Compound, Space group, System, Functional, Result, expt.
Pt2Ru3, I4/mmm, "Pd substituting for Pt, under -0.8% of biaxial strain in the (001) plane, 25% Pd", PBE, lattice constant a 2.698 Å; lattice constant c 19.70 Å; mean distance from the doped site to its 12 nearest neighbours 2.771 Å; change in volume per atom -0.273 %, -
ZrMoS3Te, "P3m1, No. 156", "vanadium on the Zr site, on 1 of 4 sublattice sites", PBE+D3(BJ), lattice constant a 3.296 Å; lattice constant c 12.76 Å; mean distance from the doped site to its 3 nearest neighbours 2.390 Å; change in volume per atom -1.966 %, -
FeSb3 skutterudite, -, "Cu_Fe, on 1 of 8 sublattice sites", PBEsol, lattice constant a 9.053 Å; mean distance from the doped site to its 6 nearest neighbours 2.609 Å; change in volume per atom 0.356 %, -
GaAlNP, "R3m, No. 160", -, PBE, lattice constant a 3.477 Å; lattice constant c 17.98 Å; density 3.751 g/cm³; mean distance to the nearest neighbour 2.001 Å; shortest distance between two atoms 1.815 Å, -
Ba2LiInO4, "P4/mmm, No. 123", -, PBEsol, lattice constant a 4.175 Å; lattice constant c 8.131 Å, -
TiVO4, Pmn21, -, PBE, lattice constant a 3.749 Å; lattice constant b 5.949 Å; lattice constant c 8.914 Å; density 2.720 g/cm³; mean distance to the nearest neighbour 1.807 Å; mean distance from V to its 5 nearest neighbours 1.875 Å, -
ZrS3, "P21/m, No. 11", "N_S (site 3 of 3), 1-in-24 doping, with +2% equibiaxial strain parallel to (001)", rVV10, lattice constant a 5.290 Å; lattice constant b 3.746 Å; lattice constant c 8.889 Å; mean distance from the doped site to its nearest neighbour 1.695 Å; change in volume per atom -0.570 %, -
2H-SiC, -, -, PBE, lattice constant a 3.092 Å; lattice constant c 5.074 Å, "a = 3.08, c = 5.05 Å (2H (wurtzite))"
CsCl-type GdAg, -, -, PBEsol, lattice constant a 3.609 Å; density 9.366 g/cm³; mean distance to the nearest neighbour 3.125 Å; mean distance from Gd to its 8 nearest neighbours 3.125 Å, a = 3.653 Å (diffraction)
glaserite K3NaS2O8, -, -, PBEsol, lattice constant a 5.668 Å; lattice constant c 7.293 Å, "a = 5.68, c = 7.33 Å (aphthitalite)"
MgCd3Zn2S6, "P3m1, No. 156", "In_Cd (site 2 of 3), on 1 of 9 sublattice sites", PBE, lattice constant a 4.051 Å; lattice constant c 20.11 Å; mean distance from the doped site to its 4 nearest neighbours 2.551 Å; change in volume per atom 0.911 %, -
SnGeSiN4, Cc, "Ga substituting for Sn, 1 in 4", PBEsol, lattice constant a 6.855 Å; lattice constant b 9.829 Å; lattice constant c 5.929 Å; mean distance from the doped site to its 4 nearest neighbours 1.879 Å; change in volume per atom -1.771 %, -
CoCuAl4, P4/mmm, -, PBEsol, lattice constant a 3.994 Å; lattice constant c 5.736 Å; density 4.181 g/cm³; mean distance to the nearest neighbour 2.433 Å; mean distance from Co to its 8 nearest neighbours 2.419 Å, -
Ge2Si2C, "Cm, No. 8", "Bi_Ge (next to 4 Ge), on 1 of 12 sublattice sites", PBE, lattice constant a 6.342 Å; lattice constant b 3.657 Å; lattice constant c 15.67 Å; mean distance from the doped site to its 4 nearest neighbours 2.675 Å; change in volume per atom 2.259 %, -
InGaPSb, "P3m1, No. 156", -, PBE, lattice constant a 4.274 Å; lattice constant c 7.169 Å, -
TiSiO4, "Cmmm, No. 65", -, LDA, lattice constant a 6.194 Å; lattice constant b 6.242 Å; lattice constant c 2.770 Å, -
thortveitite-type In2Ge2O7, C2/m, -, PBEsol, lattice constant a 6.654 Å; lattice constant b 8.868 Å; lattice constant c 4.960 Å; density 5.649 g/cm³; mean distance to the nearest neighbour 1.823 Å; β of the conventional cell 102.1 °, "a = 6.647, b = 8.773, c = 4.918 Å (300 K, X-ray diffraction, on the paper's own axes)"
GeSiC2, "Amm2, No. 38", "Ga_Ge (site 3 of 3), on 1 of 8 sublattice sites", rev-vdW-DF2, lattice constant a 6.729 Å; lattice constant b 6.354 Å; lattice constant c 10.99 Å; mean distance from the doped site to its 3 nearest neighbours 1.905 Å; change in volume per atom 0.076 %, -
zinc blende AlP, "F-43m, No. 216", -, PBEsol, lattice constant a 5.471 Å; density 2.351 g/cm³; mean distance to the nearest neighbour 2.369 Å; mean distance from P to its 4 nearest neighbours 2.369 Å, "a = 5.46 Å (cubic), density = 2.4 g/cm³ (cubic, 300 K)"
Ga2In3As5, Cm, "Zn substituting for In (site 3 of 3), 1 in 9", r2SCAN, lattice constant a 7.224 Å; lattice constant b 4.172 Å; lattice constant c 17.23 Å; mean distance from the doped site to its 4 nearest neighbours 2.446 Å; change in volume per atom -1.896 %, -
InAlP2, "P3m1, No. 156", -, PBEsol, lattice constant a 3.999 Å; lattice constant c 6.585 Å, -
Mg3ZnN, "R-3m, No. 166", "In_Zn, on 1 of 7 sublattice sites", PBE, lattice constant a 6.085 Å; lattice constant c 7.450 Å; mean distance from the doped site to its 12 nearest neighbours 3.073 Å; change in volume per atom 1.104 %, -
SnSb2Se2Te2, "R3m, No. 160", "Bi_Te (site 2 of 2), on 1 of 8 sublattice sites", rev-vdW-DF2, lattice constant a 4.211 Å; lattice constant c 40.82 Å; mean distance from the doped site to its 3 nearest neighbours 3.014 Å; change in volume per atom -0.516 %, -
YB2C2, C2/m, "O substituting for B, 1 in 12", PBE, lattice constant a 7.562 Å; lattice constant b 7.677 Å; lattice constant c 3.635 Å; mean distance from the doped site to its 3 nearest neighbours 1.920 Å; change in volume per atom 3.076 %, -
SiGe, "P3m1, No. 156", "In_Si (site 4 of 6), on 1 of 18 sublattice sites", PBEsol, lattice constant a 3.922 Å; lattice constant c 19.55 Å; mean distance from the doped site to its 4 nearest neighbours 2.560 Å; change in volume per atom 1.367 %, -
Cu2SSe, P3m1, -, PBE, lattice constant a 3.888 Å; lattice constant c 17.12 Å, -
ZrCuSiAs, "P4/nmm, No. 129", -, r2SCAN, lattice constant a 3.651 Å; lattice constant c 9.715 Å; density 6.612 g/cm³; mean distance to the nearest neighbour 2.588 Å; shortest distance between two atoms 2.501 Å, "a = 3.674, c = 9.571 Å"
MoPt2Si3, "Pmc21, No. 26", "Sb_Si (next to 1 Mo, 5 Pt and 2 Si), on 1 of 12 sublattice sites", PBEsol, lattice constant a 3.510 Å; lattice constant b 9.241 Å; lattice constant c 5.521 Å; mean distance from the doped site to its 8 nearest neighbours 2.710 Å; change in volume per atom 2.721 %, -
trigonal Se, P3221, "As substituting for Se, 1 in 27", r²SCAN+D3(BJ), lattice constant a 4.268 Å; lattice constant c 5.051 Å; mean distance from the doped site to its 2 nearest neighbours 2.464 Å; change in volume per atom -1.974 %, -
Hf2ZrS6, "P-3m1, No. 164", "Se_S (site 1 of 3), on 1 of 24 sublattice sites", PBE+D3(BJ), lattice constant a 3.619 Å; lattice constant c 17.28 Å; mean distance from the doped site to its 3 nearest neighbours 2.663 Å; change in volume per atom 0.619 %, -
cubic SrTiO3, "Pm-3m, No. 221", "Lu_Sr, Lu doping level: 25%", PBE, lattice constant a 3.919 Å; mean distance from the doped site to its 12 nearest neighbours 2.713 Å; change in volume per atom -1.362 %, -
InAlS3, P63/mmc, "Sn substituting for In, 12.5% Sn", r2SCAN, lattice constant a 3.947 Å; lattice constant c 15.35 Å; mean distance from the doped site to its 6 nearest neighbours 2.725 Å; change in volume per atom 0.461 %, -